Calculated properties

| formula | symmetry | system | method | result | observed |
|---|---|---|---|---|---|
| CuPt-ordered InGaP2 | R3m | - | PBEsol | lattice constant a 3.998 Å; lattice constant c 19.68 Å; density 4.507 g/cm³; mean distance to the nearest neighbour 2.402 Å; shortest distance from Ga to its first shell of neighbours 2.347 Å; longest distance from Ga to its first shell of neighbours 2.420 Å | - |
| trigonal CdGa2SnO6 | P-3m1 | +2% (0001) biaxial strain | PBE+D3(BJ) | lattice constant a 3.318 Å; lattice constant c 12.88 Å; density 6.309 g/cm³; mean distance to the nearest neighbour 1.985 Å; shortest distance from Cd to its first shell of neighbours 2.295 Å; longest distance from Cd to its first shell of neighbours 2.295 Å | - |
| CuGaSTe | C2 | - | PBEsol | lattice constant a 7.990 Å; lattice constant b 11.26 Å; lattice constant c 5.630 Å; density 5.414 g/cm³; mean distance to the nearest neighbour 2.379 Å | - |
| R-phase BFO | - | pressure: 8 GPa | r2SCAN | lattice constant a 5.502 Å; lattice constant c 13.39 Å; density 8.878 g/cm³; mean distance to the nearest neighbour 2.007 Å; shortest distance from Bi to its first shell of neighbours 2.316 Å; change in volume -5.745 % | BiFeO3 (rhombohedral R3c) at ambient pressure: density 8.33 g/cm³ (powder, X-ray density, XRD Rietveld); BiFeO3 (R3c) at ambient pressure: a = 5.572, c = 13.835 Å (10 K, diffraction) |